Computed values

Task: estimate the PBEsol result for SbGeSi6 (R3).
Answer: formation energy 0.2 eV per atom

Q: What does r2SCAN give for LiAgB2O4 (I-4) (remark: without LO-TO splitting)?
A: The ω_max(Γ) is 957 cm^-1.

Q: What does PBEsol give for TaW2Ti (#12)?
A: The lowest ω_opt(Γ) (< 0 if imaginary) is 126.0 cm^-1, the λ is 0.601 and the electronic MFP λe (T = 300 K) is 5.050 nm.

Task: estimate the PBEsol result for ZnGa3 (#139).
Answer: in-plane ρλ product 5.668 10⁻¹⁶ Ω m² and out-of-plane (c-axis) ρλ product 6.417 10⁻¹⁶ Ω m²

Q: What does HSE06 give for ordered BaLaIn0.5Ga1.5Al2 (#107) (same cell size and shape as Ba2Sr2InGa3Al4)?
A: The computed energy gap is 0.0 eV.

Task: estimate the PBEsol+DMFT result for ordered Ba0.5Ca0.5Mo2O4 (#38) (ε = +3.6% along [001], all other strain components zero).
Answer: computed energy gap 0.0 eV

Q: What does DD-r²SCANH give for gallium monoxide (#71)?
A: The computed smallest direct gap is 3.762 eV.

Q: What does rVV10 give for ordered MoS0.4Se1.2Te0.4 (#156)?
A: The formation energy is -0.4 eV per atom.

Q: What does PBEsol give for MgBi2O6 (#162)?
A: The GH is 47.13 GPa, the Young's modulus E in the Hill approximation is 122.8 GPa, the single-crystal elastic constant C11 is 214.2 GPa, the single-crystal elastic constant C12 is 114.4 GPa and the single-crystal elastic constant C13 is 62.01 GPa.

Q: What does PBEsol give for Ag2Cu3Ge (#166)?
A: The mean atomic volume is 14 Å³/atom.

Task: estimate the r2SCAN result for CuIn2AsTe2 (#119).
Answer: mean atomic volume 30 Å³/atom

Q: What does LDA give for Hf2TaRu (P4/mmm)?
A: The formation energy is -0.3 eV per atom.

Task: estimate the HISS result for YCd2AsO6 (R3).
Answer: single-crystal elastic constant C13 123.5 GPa, single-crystal elastic constant C33 199.7 GPa, single-crystal elastic constant C44 89.80 GPa, Poisson's ratio (Voigt–Reuss–Hill average) 0.297, polycrystalline longitudinal elastic wave velocity vl 6.534 km s⁻¹ and isotropic aggregate VS 3.509 km s⁻¹

Task: estimate the HSE06 result for KrH2 (#136).
Answer: computed smallest direct gap 9.865 eV

Task: estimate the r2SCAN result for Al2SnSe (I-42d).
Answer: static dielectric constant κ 14

Q: What does MACE-MPA-0 (machine-learned potential) give for KSnP (#160)?
A: The mean atomic volume is 30 Å³/atom.

Task: estimate the B3LYP result for ordered AlP0.5Sb0.5 (#115).
Answer: computed smallest direct gap 1.904 eV

Task: estimate the r²SCAN0 result for Zn3S2Se (#119) (-1.5% biaxial strain in (100), no Poisson relaxation).
Answer: computed smallest direct gap 4.053 eV

Task: estimate the vdW-DF-cx result for Zr6WPt (#139) (at a pressure of 4.5 GPa).
Answer: mean atomic volume 19 Å³/atom

Measurements on MoTe2 (P63/mmc) find a volume of 24.96 Å³/atom (diffraction).
Task: estimate the LDA result for 3R-molybdenum ditelluride (#160).
Answer: mean atomic volume 25 Å³/atom

Task: estimate the PET-OMAD-S+D3(BJ) (machine-learned potential) result for GeNH6F (R3m) (remark: without LO-TO splitting).
Answer: ω_max(Γ) 2816 cm^-1

Task: estimate the r²SCAN+SOC result for Rb2PbI4 (#12) (remark: doubtful).
Answer: hole effective mass mh* harmonically averaged over directions 1.203 m₀

Task: estimate the rVV10 result for Al3As3Si3SeS2 (#157).
Answer: mean atomic volume 24 Å³/atom

Task: estimate the PBEsol result for CoNiCuAl3 (#38).
Answer: polycrystalline longitudinal elastic wave velocity vl 6.297 km s⁻¹, isotropic aggregate VS 3.304 km s⁻¹ and Debye temperature ΘD from the average sound velocity 476.8 K